Y3As2Se in Immm
functional: r2SCAN+rVV10
crystallographic density Dx: 5.68 g cm⁻³
energy above the convex hull of competing phases: -6 meV/atom
cohesive energy: 5.61 eV/atom
electronic density of states at the Fermi level N(EF): 0.25 per eV per atom

2H-WSe2 in P63/mmc
functional: HSE06 hybrid DFT
calculated Eg (direct): 2.00 eV
experimental value: smallest direct gap 1.69 eV (as the energy of the A exciton, extrapolated to 0 K, by reflectance contrast spectroscopy, on a flake 20 nm thick)

CuPS in Pnma, (010) face
functional: r2SCAN meta-GGA
workfunction: 5.28 eV

Si3Se5S in P42/m
functional: r2SCAN meta-GGA
mean atomic volume: 40.4 Å³/atom

Li2Be5P4 in P-42m
functional: r2SCAN+rVV10
formation energy from the elements: -0.44 eV/atom

Nb2Ge in P-62m
functional: r2SCAN meta-GGA
formation energy from the elements: -0.40 eV/atom

BiTe4 in R-3m, start: r²SCAN
functional: G0W0@r2SCAN
G0W0 quasiparticle lifetime of electrons 2 eV above the Fermi level: 6.1 fs
G0W0 electron inelastic scattering length at 2 eV: 5.1 nm
τh at 2 eV (G₀W₀): 6.6 fs
G0W0 hole inelastic mean free path at 2 eV: 7.8 nm
G0W0 electron inelastic scattering length at 5 eV: 3.9 nm

AcThZn2SiAsO2 in P4mm
functional: HSE06 hybrid DFT
mean atomic volume: 18.6 Å³/atom

ScCu3Ga2 in P-3m1
functional: r2SCAN, from the optical spectrum
plasma frequency of the Drude term: 5.85 eV

Cu3ZnMnS5 in R3m
functional: r2SCAN meta-GGA
formation energy from the elements: -0.56 eV/atom

La3Y9Sc7Ga12SbO48 in R3, (10-11) face
functional: r2SCAN meta-GGA
remark: may be polar
surface energy γ: 1.56 J m-2

MnTiSe2 in P-6m2
functional: r2SCAN meta-GGA
crystallographic density Dx: 5.80 g cm⁻³
energy above the convex hull of competing phases: 144 meV/atom
cohesive energy: 4.21 eV/atom
electronic density of states at the Fermi level N(EF): 0.16 per eV per atom

NbGeAs in P4/nmm
functional: r2SCAN meta-GGA
B0: 148 GPa

alpha-SnSe, (100) face
functional: r2SCAN meta-GGA
surface energy γ: 0.13 J m-2

Pd5Ag2Au5 in P-4m2, compare: elements
functional: DFT-LDA
LDA-calculated energy gap: 0.00 eV

Gd8Sc8W7TeO48 in P1, gap: HSE06, wavelength: 193, period: 100, width: 30, height: 150
functional: Meep, on r2SCAN with the gap of HSE06
wire-grid polarizer extinction ratio at 193 nm: 55.2 dB
wire-grid transmission for the passed polarisation at 193 nm: 28 %

RhSbSe in Pbca
functional: r2SCAN meta-GGA
net magnetization: 0.00 μ_B/atom

YAgCu4O8 in I-4
functional: r2SCAN meta-GGA
formation energy from the elements: -1.20 eV/atom

SrTa4O8 in R3m
functional: r2SCAN meta-GGA
net magnetization: 0.00 μ_B/atom

In2TeSe in R3m
functional: HSE06 hybrid DFT
calculated Eg (direct): 0.80 eV

ErCoH6 in R-3m
functional: r2SCAN meta-GGA
mean atomic volume: 7.4 Å³/atom

VO(PO4) in Imm2, temperature: 300
functional: Boltzmann equation in r2SCAN
κl,avg (300 K, phonon BTE, r2SCAN): 4.66 W/mK
smallest principal value of the lattice thermal conductivity tensor at 300 K from the Boltzmann transport equation with r²SCAN: 1.58 W/mK
κL,max/κL,min at 300 K (r2SCAN, BTE): 3.97
mean fractional phonon linewidth at T = 300 K from r²SCAN Boltzmann transport calculations: 1.83 %
coherence fraction κC/(κP + κC) at 300 K from r2SCAN BTE calculations: 13.52 %

In3O2 in P-3m1, (0001) face
functional: DFT (PBEsol)
workfunction: 3.77 eV

MgCd3Sb4 in Pc, temperature: 600, bands: hse06, carriers: holes, doping: 19
functional: strained cells' levels (r2SCAN, without spin-orbit coupling)
deformation potential constant for holes: 1.3 eV

SnGe2Te3 in P3m1
functional: r2SCAN+rVV10
formation energy from the elements: -0.11 eV/atom

AlGe in P-1
functional: r2SCAN meta-GGA
B0: 63 GPa

Cr3CN2 in P-6m2
functional: r2SCAN meta-GGA
remark: the magnetic order is undecided
max. atomic moment: 0.56 μB
saturation magnetization: 0.32 T
magnitude of the spin polarisation P at the Fermi energy: 30 %
FM stabilisation energy against the most favourable competing order: 3.2 meV per magnetic atom

Ba2CdAsP in Cmc21
functional: strained cells' levels (r2SCAN, without spin-orbit coupling)
CBM deformation potential E_def: 0.8 eV

Sr18NiTi6Si2O36 in Fmmm
functional: r2SCAN, of the electrons alone, at long wavelengths
refraction index: 2.169
double refraction: 0.133

CaIn5Pb2 in P4/mmm, (112) face
functional: r2SCAN meta-GGA
workfunction: 3.76 eV

CoBO3 in R-3c, temperature: 300
functional: DFT (PBEsol)
PBEsol phonon thermal conductivity in the c direction at 300 K from the Boltzmann transport equation: 56.10 W/mK

Er2Hg3Ga in P3m1
functional: r2SCAN meta-GGA
mean atomic volume: 22.8 Å³/atom